Simulation summary

Ba₂W₂N₅ (space group C2/m, monoclinic) by Boltzmann equation in r2SCAN+rVV10 => relative coherence contribution to the lattice thermal conductivity at 300 K (BTE, r2SCAN) 9.18 %, mean relative phonon linewidth at 300 K (BTE, r2SCAN) 3.25 %
SnS (space group Pnma, orthorhombic) by Boltzmann equation in r2SCAN+rVV10 => relative coherence contribution to the lattice thermal conductivity at 300 K (BTE, r2SCAN) 4.53 %, lattice thermal conductivity anisotropy ratio κ_max/κ_min at 300 K (BTE, r2SCAN) 2.92, vdW-corrected r2SCAN phonon thermal conductivity κph in the direction of poorest heat conduction at 300 K 1.43 W m⁻¹ K⁻¹, mean phonon Γ/ω (r2SCAN+vdW, 300 K) 2.2 %, κl,avg (300 K, phonon BTE, r2SCAN) 2.47 W m⁻¹ K⁻¹ [measured: thermal conductivity 2.42 W/(m K) (single crystal, 300 K, light flash and DSC)]
ordered chalcopyrite ZnSnP₂ by Boltzmann equation in r2SCAN => relative coherence contribution to the lattice thermal conductivity at 300 K (BTE, r2SCAN) 0.45 %, lattice thermal conductivity anisotropy ratio κ_max/κ_min at 300 K (BTE, r2SCAN) 1.03, lowest principal lattice thermal conductivity at 300 K from the phonon Boltzmann equation with r2SCAN force constants 37.87 W m⁻¹ K⁻¹, mean relative phonon linewidth at 300 K (BTE, r2SCAN) 0.36 %, κl,avg (300 K, phonon BTE, r2SCAN) 38.19 W m⁻¹ K⁻¹, r2SCAN orientationally averaged lattice thermal conductivity κ_lat for 20 nm grains at 300 K 4.27 W m⁻¹ K⁻¹ [measured: thermal conductivity 4.2 W/(m K) (polycrystal, 300 K, flash thermal diffusivity)]
CuCdAuSiTe₄ (space group I-4, tetragonal) by Boltzmann equation in r2SCAN+rVV10 => relative coherence contribution to the lattice thermal conductivity at 300 K (BTE, r2SCAN) 19.55 %, lattice thermal conductivity anisotropy ratio κ_max/κ_min at 300 K (BTE, r2SCAN) 1.38, lowest principal lattice thermal conductivity at 300 K from the phonon Boltzmann equation with r2SCAN force constants 0.40 W m⁻¹ K⁻¹, mean relative phonon linewidth at 300 K (BTE, r2SCAN) 5.95 %, κl,avg (300 K, phonon BTE, r2SCAN) 0.51 W m⁻¹ K⁻¹
alpha-ZnP₂ by Boltzmann equation in r2SCAN => relative coherence contribution to the lattice thermal conductivity at 300 K (BTE, r2SCAN) 1.08 %, lattice thermal conductivity anisotropy ratio κ_max/κ_min at 300 K (BTE, r2SCAN) 1.15, lowest principal lattice thermal conductivity at 300 K from the phonon Boltzmann equation with r2SCAN force constants 17.82 W m⁻¹ K⁻¹, mean relative phonon linewidth at 300 K (BTE, r2SCAN) 0.75 %, κl,avg (300 K, phonon BTE, r2SCAN) 19.65 W m⁻¹ K⁻¹ [measured: thermal conductivity 14 W/(m K) (single crystal, 300 K)]
Mg₂InN (space group P6₃/mmc, hexagonal) by Boltzmann equation in r2SCAN => relative coherence contribution to the lattice thermal conductivity at 300 K (BTE, r2SCAN) 0.92 %, mean relative phonon linewidth at 300 K (BTE, r2SCAN) 4.21 %
ScO2 (space group C2/m) by Boltzmann equation in r2SCAN => relative coherence contribution to the lattice thermal conductivity at 300 K (BTE, r2SCAN) 1.03 %, lattice thermal conductivity anisotropy ratio κ_max/κ_min at 300 K (BTE, r2SCAN) 1.18, lowest principal lattice thermal conductivity at 300 K from the phonon Boltzmann equation with r2SCAN force constants 22.35 W m⁻¹ K⁻¹, mean relative phonon linewidth at 300 K (BTE, r2SCAN) 0.84 %, lattice thermal conductivity (κxx + κyy + κzz)/3 at 300 K in r2SCAN 24.4 W m⁻¹ K⁻¹
Cd2SiO4 (space group Imma) by Boltzmann equation in r2SCAN => relative coherence contribution to the lattice thermal conductivity at 300 K (BTE, r2SCAN) 11.84 %, lattice thermal conductivity anisotropy ratio κ_max/κ_min at 300 K (BTE, r2SCAN) 1.51, lowest principal lattice thermal conductivity at 300 K from the phonon Boltzmann equation with r2SCAN force constants 3.20 W m⁻¹ K⁻¹, mean relative phonon linewidth at 300 K (BTE, r2SCAN) 2.52 %, lattice thermal conductivity (κxx + κyy + κzz)/3 at 300 K in r2SCAN 4 W m⁻¹ K⁻¹